With TM, we obtain for Co2PtCu8 (C2/m, #12) (remark: doubtful: it includes the strain energy of another functional's geometry) a heat of formation of 0.05 eV atom⁻¹. Calculations on C4H7N3S2 (P21/c, #14) with r2SCAN+rVV10 yield a heat of formation of -0.02 eV atom⁻¹. Calculations on cesium sodium scandium chloride double perovskite with PBEsol (remark: doubtful) yield a directional harmonic mean hole mass ⟨1/m_h*⟩⁻¹ of 1.675 m_e. With PET-OMAD-S (machine-learned potential), we obtain for La4Ga3 (R-3) a minimum optical phonon frequency ω_min at the Γ point (imaginary modes negative) of -31.93 cm-1. With r2SCAN, we obtain for KNa2MnO3 (Pnma, #62) a maximum site-projected spin moment of 3.660 μB. With r2SCAN+rVV10, we obtain for Os2O2BrCl3 (C2, #5) a cell volume per atom of 19.0 Å3/atom. Calculations on Cd4Mg3ZnS2Te6 (Cm, #8) with GLLB-SC yield a calculated E_g (direct) of 1.994 eV. With rMS-RPBEl, we obtain for Hf2Pt3SSe9 (Cm, #8) a CBM effective mass of 0.63 m_e. Calculations on Li2BaSiSTeSe2 (Cm, #8) with HSEsol yield a calculated E_g (direct) of 2.414 eV. With r2SCAN, we obtain for cubic Laves phase HfW2 (lattice fixed to that of TaW2) an average DOS within approximately ±0.2 eV of the Fermi level of 0.368 states/eV per atom, an arithmetic mean of the Voigt and Reuss shear moduli of 113.8 GPa, a VRH-averaged elastic modulus E of 300.9 GPa, a second-order elastic constant C11 of 412.1 GPa, a second-order elastic constant C12 of 216.3 GPa and a second-order elastic constant C44 of 125.9 GPa. Calculations on BaSrAl4Se4Te4 (C222, #21) with PET-MAD-S 1.6 (machine-learned potential) yield a cell volume per atom of 31.8 Å3/atom. Calculations on AgCd2InSe4 (Cm) with PET-OMAD-S (machine-learned potential) yield an arithmetic mean of the Voigt and Reuss shear moduli of 14.07 GPa, a VRH-averaged elastic modulus E of 38.49 GPa, a ν_VRH of 0.368, a v_L (polycrystal) of 3.430 km s⁻¹, a transverse acoustic velocity v_T in polycrystalline form of 1.569 km s⁻¹ and a θ_D from elastic constants of 173.9 K. Calculations on Cr4AgHgSe8 (F-43m, #216) (tetrahedral spin order) with HSE06 yield a magnetic moment of 0.00 μB/atom. Calculations on Nb3Au2 (I4/mmm, #139) (uniaxial strain ε = +3% along [001]) with PET-OMAD-S (machine-learned potential) yield a cell volume per atom of 17.4 Å3/atom. In experiments on unstrained Nb3Au2 (I4/mmm), the volume is 17.34 Å³/atom (diffraction). With r2SCAN, we obtain for Cs3RbRhO4 (Cm, #8) a minimum distance from Rh to its nearest neighbors of 1.916 Å and a longest Rh–neighbour distance in the first coordination sphere of 1.921 Å. Calculations on C6H11F6N2P (P21/c) (at 2 GPa) with HSE06+D3(BJ) (remark: without LO-TO splitting) yield a highest-frequency Γ mode without LO–TO splitting of 3359 cm-1. With r2SCAN, we obtain for CoPd7Si2 (I4/mmm, #139) a mass per unit volume of 9.579 g/cm^3, an average nearest-neighbor distance of 2.488 Å, a cell parameter a of 3.928 Å, a c-axis lattice parameter of 19.33 Å and a mean first-shell distance at the Pd site of 2.649 Å. With PBEsol, we obtain for Ta4AlW5 (P4/mmm) (-1.2% biaxial strain in the (100) plane) a cell volume per atom of 16.1 Å3/atom. Calculations on ScAuSn (P-62m, #189) with HSE12s yield a cell volume per atom of 21.1 Å3/atom. Experimentally, ScAuSn (F-43m) has a volume of 22.04 Å³/atom (diffraction). Calculations on ZnN2 (C2/m, #12) with PBEsol yield a cell volume per atom of 13.1 Å3/atom. Calculations on PtNiCu2Al6 (P3m1, #156) ((0001) in-plane biaxial strain of +1%) with PET-OMat-S (machine-learned potential) yield a strain-induced change in total energy of 2.293 meV/atom and an average in-plane normal stress (+ tensile, − compressive) of 2.408 GPa. Calculations on full-Heusler TiFe2Ge with HSEsol yield a calculated E_g (direct) of 1.701 eV. With r2SCAN, we obtain for Sc8SnPb3N2 (Amm2) a heat of formation of -1.10 eV atom⁻¹. With mBEEF, we obtain for Pd4Mg3Al (Im-3m) a cell volume per atom of 15.0 Å3/atom.